ordered AlSi0.25Ge0.75P [Cm], -1% biaxial strain in the (001) plane
functional: DFT-r2SCAN
lattice constant a: 19.24 Å
lattice constant b: 3.863 Å
c lattice constant: 6.787 Å
density ρ: 3.166 g/cc
⟨d_NN⟩: 2.361 Å
shortest bond length from Al to its first coordination sphere: 2.350 Å

PtSbTe [Pmn21]
functional: DFT-r2SCAN
lattice constant a: 4.179 Å
lattice constant b: 5.479 Å
c lattice constant: 6.575 Å
density ρ: 9.805 g/cc
⟨d_NN⟩: 2.699 Å

ScNbMoGa [P4mm], -0.5% biaxial strain in the (110) plane
functional: DFT-r2SCAN
lattice constant a: 3.343 Å
c lattice constant: 6.254 Å
density ρ: 7.211 g/cc
⟨d_NN⟩: 2.781 Å
shortest bond length from Mo to its first coordination sphere: 2.710 Å
longest Mo–neighbour distance in the first coordination sphere: 2.913 Å

RbAuC2 [P4/mmm]
functional: DFT-r2SCAN
lattice constant a: 4.493 Å
c lattice constant: 5.192 Å
density ρ: 4.856 g/cc
⟨d_NN⟩: 1.923 Å
average distance between Rb and its 8 nearest neighbours: 3.237 Å

hafnium(IV) nitride [C2/m], -0.75% biaxial strain in the (001) plane
functional: DFT-r2SCAN
lattice constant a: 10.50 Å
lattice constant b: 3.177 Å
c lattice constant: 5.653 Å
density ρ: 10.80 g/cc
⟨d_NN⟩: 2.145 Å
shortest bond length from N to its first coordination sphere: 2.104 Å
experiment: unstrained Hf3N4 (cubic (c-Hf3N4), I-43d): density = 13.06 g/cm³

Ga2At3 [I41/amd], +0.75% biaxial strain in the (110) plane
functional: DFT-r2SCAN
lattice constant a: 6.691 Å
c lattice constant: 17.05 Å
density ρ: 6.697 g/cc
⟨d_NN⟩: 3.368 Å
shortest bond length from At to its first coordination sphere: 3.345 Å
longest At–neighbour distance in the first coordination sphere: 3.484 Å

ordered Sn0.25Si0.25Ge0.5 [P-4m2]
functional: DFT-r2SCAN
lattice constant a: 4.110 Å
c lattice constant: 5.856 Å
density ρ: 4.902 g/cc
⟨d_NN⟩: 2.485 Å
shortest bond length from Si to its first coordination sphere: 2.444 Å
longest Si–neighbour distance in the first coordination sphere: 2.444 Å

Cs2PtF4Cl2 [I4/mmm]
functional: DFT-r2SCAN
lattice constant a: 7.055 Å
density ρ: 4.880 g/cc
⟨d_NN⟩: 2.334 Å

WMoC [P-3m1]
functional: DFT-r2SCAN
lattice constant a: 3.053 Å
c lattice constant: 9.298 Å
density ρ: 12.91 g/cc
⟨d_NN⟩: 2.113 Å

Cs2Li3I5 [C2/m], at 4 GPa
functional: DFT-PBEsol
lattice constant a: 15.74 Å
lattice constant b: 4.333 Å
c lattice constant: 9.906 Å
density ρ: 4.985 g/cc
⟨d_NN⟩: 2.814 Å
shortest bond length from Li to its first coordination sphere: 2.593 Å
experiment: Cs2Li3I5 (C2/m): a = 16.668, b = 4.721, c = 10.987 Å (on the paper's own axes)

Sr3MgN [Pm-3m]
functional: DFT-r2SCAN
lattice constant a: 5.359 Å
density ρ: 3.249 g/cc
⟨d_NN⟩: 2.902 Å

ZrSn2S3Se3 [P3m1]
functional: r2SCAN+D3(BJ)
lattice constant a: 3.744 Å
c lattice constant: 18.20 Å
density ρ: 4.972 g/cc
⟨d_NN⟩: 2.631 Å

La6MoO12 [R-3], at 6 GPa
functional: DFT-r2SCAN
lattice constant a: 10.15 Å
c lattice constant: 9.795 Å
density ρ: 6.387 g/cc
⟨d_NN⟩: 2.167 Å
shortest bond length from Mo to its first coordination sphere: 1.935 Å
longest Mo–neighbour distance in the first coordination sphere: 1.935 Å

ordered NaBr0.25Cl0.75 [Amm2]
functional: DFT-r2SCAN
remark: doubtful: two programs disagree under PBEsol
lattice constant a: 4.615 Å
lattice constant b: 10.38 Å
c lattice constant: 10.65 Å

xenotime-type lutetium phosphate
functional: DFT-r2SCAN
lattice constant a: 6.796 Å
c lattice constant: 5.955 Å
density ρ: 6.519 g/cc
⟨d_NN⟩: 1.660 Å
shortest bond length from O to its first coordination sphere: 1.540 Å
longest O–neighbour distance in the first coordination sphere: 1.540 Å
experiment: a = 6.783, c = 5.947 Å (xenotime), density = 6.5 g/cm³ (single crystal, Ce-activated)

CsVSe2 [C2/c]
functional: DFT-r2SCAN
lattice constant a: 7.800 Å
lattice constant b: 12.90 Å
c lattice constant: 6.041 Å
density ρ: 4.053 g/cc
⟨d_NN⟩: 2.748 Å
conventional-cell β: 112.8 °